crystal & space group & functional & remark & result & lab value \\
\hline
TlLa5Te8 & I-4 & DFT-HSE06 & - & calculated least direct gap 1.90 eV & - \\
NaUO3F & R3m & DFT-HSE06 & - & calculated least direct gap 4.20 eV & - \\
K3CuO & Pm-3m & DFT-HSE06 & - & calculated least direct gap 1.56 eV & - \\
cubic NaBaCeSbO6 & #216 & DFT-HSE06 & - & calculated least direct gap 3.99 eV & - \\
monoclinic CuRbH$_2$ & C2/c, monoclinic & DFT-HSE06 & - & calculated least direct gap 2.65 eV & - \\
cubic CoBaKH$_6$ & F$\bar{4}$3m, cubic & DFT-HSE06 & - & calculated least direct gap 4.35 eV & - \\
CsMgAlF6 & Imma & DFT-HSE06 & - & calculated least direct gap 9.42 eV; density 3.84 g/cm³; energy above competing phases -42 meV/atom & - \\
trigonal Mn$_2$Bi$_2$Te$_5$ & P$\bar{3}$m1, trigonal & DFT-HSE06 & - & calculated least direct gap 1.43 eV & - \\
orthorhombic Cs$_2$GeI$_3$Cl & Imm2, orthorhombic & DFT-HSE06 & - & calculated least direct gap 1.79 eV & - \\
orthorhombic Tm$_2$S$_3$ (thulium(III) sulfide) & Pnma, orthorhombic & DFT-HSE06 & 4f levels left out & calculated least direct gap 1.41 eV & - \\
AgAlSe2 & P-4m2 & DFT-HSE06 & - & calculated least direct gap 1.85 eV & AgAlSe2 (I-42d): band gap 2.55 eV \\
tetragonal SnGa$_2$I$_2$ & I$\bar{4}$m2, tetragonal & DFT-HSE06 & - & calculated least direct gap 0.73 eV & - \\
Ca2CuZn2P3 & P63/mmc & DFT-HSE06 & - & calculated least direct gap 1.30 eV & - \\
triclinic ZnCl$_2$O$_4$ & P$\bar{1}$, triclinic & DFT-r2SCAN & - & calculated least direct gap 2.39 eV & - \\
triclinic Si$_3$Cl$_4$F$_6$ & P$\bar{1}$, triclinic & DFT-HSE06 & - & calculated least direct gap 3.15 eV & - \\
monoclinic AuLiAs$_2$I$_8$ & C2, monoclinic & DFT-HSE06 & - & calculated least direct gap 2.17 eV & - \\
orthorhombic Ag$_2$K$_3$Cl$_5$ & Imm2, orthorhombic & DFT-HSE06 & - & calculated least direct gap 4.10 eV & - \\
orthorhombic AlRbSi$_2$O$_6$ & C222$_1$, orthorhombic & DFT-r2SCAN & - & calculated least direct gap 5.49 eV & - \\
orthorhombic SnCdSrSe$_4$ & Ama2, orthorhombic & DFT-HSE06 & - & calculated least direct gap 2.65 eV & - \\
monoclinic Hg$_2$PbS$_3$ & C2, monoclinic & HSE06+D3 & - & calculated least direct gap 2.51 eV; density 8.03 g/cm³; energy above competing phases 22 meV/atom & - \\
rhombohedral NaNbO$_3$ (sodium niobate) & R3c, rhombohedral & DFT-HSE06 & - & calculated least direct gap 4.28 eV & NaNbO3 (Pbcm): smallest direct gap 4.45 eV (295 K, spectroscopic ellipsometry) \\
orthorhombic InBr$_2$ (indium dibromide) & Pnna, orthorhombic & DFT-HSE06 & - & calculated least direct gap 2.80 eV & - \\
beta-Zn$_2$SeO$_3$Cl$_2$ & - & DFT-HSE06 & - & calculated least direct gap 5.67 eV & - \\
tetragonal Cd$_2$GeSe$_4$ & I$\bar{4}$2m, tetragonal & DFT-HSE06 & - & calculated least direct gap 2.36 eV & - \\
orthorhombic InBaRbAs$_2$ & Cmc2$_1$, orthorhombic & DFT-HSE06 & - & calculated least direct gap 0.70 eV; density 4.64 g/cm³; energy above competing phases 14 meV/atom & - \\
NaLiCu2Te2 & P21/m & DFT-HSE06 & - & calculated least direct gap 1.87 eV; density 5.50 g/cm³; energy above competing phases 33 meV/atom & - \\
NaBeTaO4 & Pnma & DFT-PBEsol & - & calculated least direct gap 3.18 eV; calculated band gap with spin-orbit coupling 3.14 eV & - \\
orthorhombic MgPb$_2$O$_5$ & Cmcm, orthorhombic & DFT-HSE06 & - & calculated least direct gap 1.88 eV; density 7.50 g/cm³; energy above competing phases 36 meV/atom & - \\
wurtzite AlN & P63mc & DFT-HSE06 & - & calculated least direct gap 5.60 eV & band gap 6.2 eV (adamantine, 300 K) \\
K3Sb7 & R3m & r2SCAN+rVV10 & - & calculated least direct gap 0.58 eV & - \\
monoclinic BeHgLi$_2$F$_6$ & C2, monoclinic & DFT-HSE06 & - & calculated least direct gap 5.76 eV & - \\
BaHgGeSe4 & Ama2 & DFT-HSE06 & - & calculated least direct gap 2.12 eV & band gap 2.49 eV (powder) \\